crystal  symmetry  functional  remark  result  experiment
tetragonal Rb2SnBr2I2  I4/mmm  HSEsol  -  calculated smallest direct gap 1.477 eV; hole mass (harmonic mean over directions) 0.161 m_e  -
C9H7N5  P-1  PET-OMAD-S+D3(BJ) (machine-learned potential)  -  volume 10 Å³/atom  volume = 10.68 Å³/atom (293 K, diffraction)
AgAlO2  Pna21  PBEsol+D3(BJ)  doubtful: it includes the strain energy of another functional's geometry  energy of formation -1.8 eV/atom  -
CsCl-type CsBr  Pm-3m  LDA  -  calculated band gap 4.5 eV  band gap = 7.3 eV